Calculated properties

Formula & Space group & System & Method & Result & experiment \\
\hline
scandium chromite (ScCrO3) & R3c, #161 & - & r2SCAN+U & largest atomic magnetic moment 2.39 μB; μ0M 0.00 T; ferromagnetic stabilization energy relative to the lowest competing magnetic order -3 meV per magnetic atom & ScCrO3 (Pnma): ordered moment 2.7 μB (for Cr, at 1.5 K, by neutron diffraction, on a powder) \\
Ba3In3N5 & C2/c & - & r2SCAN meta-GGA & formation enthalpy -0.39 eV/atom & - \\
AlSc4Zn3 & R-3m, #166 & - & r2SCAN meta-GGA & magnetic moment 0.00 μB per atom & - \\
monocalcium aluminate (CaAl2O4) & Fd-3m, #227 & - & r2SCAN meta-GGA & κL along a at 300 K (BTE, r2SCAN) 7.70 W/(m K); lattice thermal conductivity along the b axis at 300 K (BTE, r2SCAN) 7.70 W/(m K); phonon thermal conductivity along the c axis at 300 K from r2SCAN Boltzmann transport calculations 7.70 W/(m K); Λ at κ_cum/κL = 0.5 (r2SCAN phonon BTE, 300 K) 19.5 nm; mean κ_lat at 300 K with no phonon–isotope scattering (r2SCAN phonon BTE) 7.72 W/(m K); four-phonon scattering rate of heat-carrying phonons normalized to their total rate at 300 K (Boltzmann equation, r2SCAN functional) 3.0 % & - \\
cubic hafnium pyrovanadate & Pa-3, #205 & - & HSE06 hybrid DFT & cell volume per atom 17.4 A^3/atom & volume 16.77 Å³/atom (diffraction) \\
AsBaHZn & P4/nmm, #129 & - & r2SCAN+rVV10 & formation enthalpy -0.80 eV/atom & - \\
gadolinium indate (GdInO3) & P63cm, #185 & - & HSE06, on the structure from r2SCAN, of the electrons alone, at long wavelengths & birefringence 0.019; RI 1.976 & - \\
As4Na4SiSr2 & Cc, #9 & - & Meep, on r2SCAN with the gap of HSE06 & efficiency of one zone of a flat lens at a wavelength of 365 nm 11.6 % & - \\
Ti4ON3 & Pm-3m & - & isotropic Eliashberg theory in r2SCAN & isotropic Eliashberg Tc (r2SCAN, SOC-corrected where applicable) 22.6 K & - \\
GaHf4Si (1 0 2) & P4/mcc, #124 & - & r2SCAN meta-GGA & specific surface energy 2.28 J/m² & - \\
Au4Ba3La (1 1 1) & P4/mmm, #123 & - & r2SCAN meta-GGA & WF 2.39 eV & - \\
Li2O7Ta2Y & I4/mmm, #139 & - & r2SCAN meta-GGA & incompressibility 118 GPa & - \\
Mg3Au2Hg & P4/mmm & - & r2SCAN meta-GGA & width of the energy window where the principal components of Re ε differ in sign 0.00 eV; metric chroma (C*) 0.1; lightness L* 96; CIE a* 0.00; b* 0.0; minimum principal-axis plasma energy ħω_p,min 8.41 eV & - \\
CuMnS4Ti (0 0 1) & Imma, #74 & - & r2SCAN meta-GGA & specific surface energy 0.49 J/m² & - \\
aluminum monosulfide (AlS) & R3m, #160 & - & r2SCAN+rVV10 & crystal density 2.25 g/cm3; formation energy ΔEcp relative to the most competing phases 39 meV atom⁻¹; crystal binding energy relative to isolated atoms 4.42 eV/atom & - \\
Cu2S2SiTe2Zn & C2, #5 & - & an optimally tuned hybrid (PBE-based, with a spin-orbit correction) & min. direct gap minus Eg (optimally tuned hybrid DFT) 0.00 eV & - \\
BiNb2O6F & Imma & - & HSE06 hybrid DFT & theoretical direct gap Eg^dir 3.58 eV & - \\
Ba2F2Te & P-3m1, #164 & - & r2SCAN meta-GGA & cell volume per atom 29.0 A^3/atom & - \\
KS6Ta3 & P-62m, #189 & wavelength: 555, thickness: 200 & PBEsol, for the best-conducting or the mean polarisation & lowest plasmon energy for the electric field along the most conductive direction or averaged over directions 1.05 eV; photon energy at which the imaginary part of the interband dielectric function reaches 1 (highest-conductivity polarization or polarization average) 2.21 eV & - \\
Ge2Te3 (11-26) & R-3m, #166 & - & r2SCAN+rVV10 & specific surface energy 0.39 J/m² & - \\
Ge2N6Sr5 (1 1 0) & C2/c, #15 & - & r2SCAN meta-GGA & specific surface energy 0.86 J/m² & - \\
K3Hg4F12 & Im-3 & - & r2SCAN+rVV10 & plasma frequency along the a axis 1.89 eV; ωp (E ∥ b) 1.89 eV; plasma frequency for light polarized along c 1.89 eV; plasma frequency maximized over polarization directions 1.89 eV & - \\
In4Se3S & P63mc & - & r2SCAN+rVV10 & modulus of elasticity in shear 16 GPa; Young's modulus of elasticity 40 GPa & - \\
RaSrCu2O4 & P4/mmm & - & r2SCAN+U & magnetic moment 0.00 μB per atom & - \\